(0 0 1)-oriented orthorhombic WCr surface (space group Imma), film thickness 17.0 Å by HSE06 hybrid DFT -> work function Φ 4.90 eV
orthorhombic Pt₂Ni₃CuAl₆ (space group Amm2) by HSE06 hybrid DFT -> D(E) averaged from about 0.4 eV below to about 0.4 eV above E_F 0.229 states/eV per atom
hexagonal ThCd₂ (space group P6/mmm) by DFT (PBEsol) -> E_form -0.20 eV per atom
cubic Nb₃V (space group Fm3̄m), neutral Nb vacancy (Vac_{Nb}) (next to 8 Nb), supercell of 32 atoms, under vanadium-rich conditions by DFT (PBEsol) -> defect formation energy 1.74 eV
(101̄1)-oriented rhombohedral Ag₂Cu₂In surface (space group R3̄m), film thickness 5.0 Å by DFT (PBEsol) (remark: doubtful) -> work function Φ 4.26 eV
monoclinic TaNb₇AsP₇ (space group P2), neutral Ta-on-Nb antisite defect (Ta_{Nb}) (site 1 of 5), 32-atom simulation cell by HSE12s -> D(E) averaged from about 0.4 eV below to about 0.4 eV above E_F 0.157 states/eV per atom
(0001)-oriented trigonal Na₃Bi surface (space group P3̄c1), film thickness 14.4 Å by HSE12s+SOC (remark: doubtful: the gap is so narrow that the bands may be crossed or inverted) -> calculated band gap 0.04 eV; vs measured: Na3Bi (6-layer polytype, P63/mmc): band gap = 0.07 eV (film, 3 layers, 4.5 K, scanning tunnelling spectroscopy)
pyrite-type GeN₂ (space group Pa3̄), Re on the Ge site (Re_{Ge}), substitution level 1/8 by HSE06 hybrid DFT -> calculated E_LUMO − E_HOMO 1.290 eV, total magnetization of the cell 3 Bohr magnetons, maximum local spin moment 1.741 Bohr magnetons
tetragonal Sc₂CrIr₅B₂ (space group P4/mbm) by N12 -> D(E) averaged from about 0.4 eV below to about 0.4 eV above E_F 0.501 states/eV per atom, near-E_F spin polarization 60.98 %, maximum local spin moment 2.381 Bohr magnetons
(1 1 0)-oriented Heusler MnRu₂Ga surface, film thickness 6.3 Å by PBEsol+DMFT (remark: not the ground state) -> calculated band gap 0.00 eV
(112̄0)-oriented rhombohedral Ti₃AgS₆ surface (space group R3̄), film thickness 5.8 Å by PET-MAD-S 1.6 (machine-learned potential) -> surface energy γ 0.52 J/m^2
trigonal IrGe₄ (space group P3₁21), Lu on the Ir site (Lu_{Ir}), substitution level 1/6 by r2SCAN+SOC -> D(E) averaged from about 0.4 eV below to about 0.4 eV above E_F 0.279 states/eV per atom
monoclinic Sc₄GeAsTe₂ (space group P2/m), neutral Ge-on-Sc antisite defect (Ge_{Sc}) (next to 1 As, 2 Ge and 3 Te), pure-element reservoirs, 32-atom supercell by SOGGA11 (remark: doubtful: it includes the strain energy of another functional's geometry) -> defect formation energy 2.85 eV
Ho2SbO2 (space group I4/mmm) by MACE-MPA-0 (machine-learned potential) -> Hill-averaged shear modulus G_H 29.27 GPa, aggregate Young's modulus Y (VRH) 78.77 GPa, elastic constant C11 150.6 GPa, elastic constant C12 92.07 GPa, elastic constant C13 48.57 GPa, elastic constant C33 110.4 GPa
Rb2CaBr4 (space group C2/m), (110) surface, 8.2 Å film by r2SCAN+rVV10+SOC -> calculated E_g^dir 4.673 eV
tetragonal MgZrN₂ (space group I4₁/amd) by r2SCAN+rVV10 -> E_form -1.68 eV per atom